{"compound": "Cs₃MgIBr₄", "space_group": "No. 140", "method": "r2SCAN", "calculated minimum vertical gap between the valence and conduction bands [eV]": 4.34}
{"compound": "Ru₂ZnB", "space_group": "No. 38", "method": "r2SCAN", "ω_ln [meV]": 19.3, "r2SCAN-calculated λ × mean-squared phonon energy [meV²]": 179}
{"compound": "Li₂Zr₂P₃", "space_group": "No. 166", "method": "PBEsol with the coupling to phonons", "electronic heat capacity coefficient γ_el [mJ/(mol K²)]": 5.54}
{"compound": "ErSc3O6", "space_group": "Ibca", "method": "HSE06", "remark": "4f levels left out", "calculated band gap [eV]": 5.8}
{"compound": "TlLuSe₂", "space_group": "No. 166", "method": "DD-r²SCANH with spin-orbit coupling", "calculated band gap [eV]": 1.7}
{"compound": "InGeO₃", "space_group": "No. 162", "method": "r²SCAN, averaged at 300 K", "average hole effective mass [m₀]": 0.73}
{"compound": "NaScMo₂O₈", "space_group": "No. 164", "method": "r2SCAN", "D_calc [g/cm3]": 3.47, "energy relative to the most stable decomposition products [meV atom⁻¹]": 10, "cohesive energy (E_coh) [eV atom⁻¹]": 5.79}
{"compound": "SbPTe₃", "space_group": "No. 160", "method": "r²SCAN+rVV10 with independent particles and HSE06's gap, where absorption reaches 1 per μm", "photon energy at which the absorption coefficient reaches 1 μm⁻¹ [eV]": 0.43}
{"compound": "Zr₂CS MAX phase", "method": "PBEsol, at 300 K with vibrations", "atomic volume at 300 K with phonon contributions (PBEsol) [Å³/atom]": 15.15, "measured": "volume = 15.12 Å³/atom (diffraction)"}
{"compound": "SrCu", "space_group": "No. 194", "method": "r2SCAN", "α_sol (flat surface) [%]": 34, "quasi-static Q_LSPR (−ε_1/ε_2) at 633 nm": 1.45, "reflectivity at 633 nm [%]": 70, "difference in %R between polarizations (λ = 633 nm) [points]": 22}
{"compound": "Pb₂OF₂", "space_group": "No. 132", "method": "HSE06", "calculated minimum vertical gap between the valence and conduction bands [eV]": 3.95}
{"compound": "YThGa4", "space_group": "P6/mmm", "method": "r2SCAN", "ρ_ph(300 K) along the best-conducting direction (r2SCAN) [μΩ-cm]": 34.39, "resistivity anisotropy ρ_max/ρ_min (r2SCAN)": 1.45, "r2SCAN electron-phonon resistivity at 77 K in the Ziman approximation [μΩ-cm]": 7.83, "r2SCAN phonon-limited TCR at 300 K [% per K]": 0.35, "Drude relaxation time at 300 K [fs]": 8.4, "plasma energy ħω_p (r2SCAN) [eV]": 3.90}
{"compound": "Ti₂CN", "space_group": "No. 166", "method": "r²SCAN+rVV10", "magnetization M [Bohr magnetons per atom]": 0.0}
{"compound": "BiClF₂", "space_group": "No. 164", "system": "start: r²SCAN", "method": "GW (G₀W₀@r²SCAN)", "calculated band gap [eV]": 4.6}
{"compound": "SrIn₂O₄", "space_group": "No. 62", "method": "r2SCAN", "cell volume per atom [Å³/atom]": 13, "measured": "volume = 13.10 Å³/atom (diffraction)"}
{"compound": "Ba₃B₆O₁₁F₂", "space_group": "No. 4", "method": "r2SCAN", "formation energy from the elements [eV atom⁻¹]": -3.0}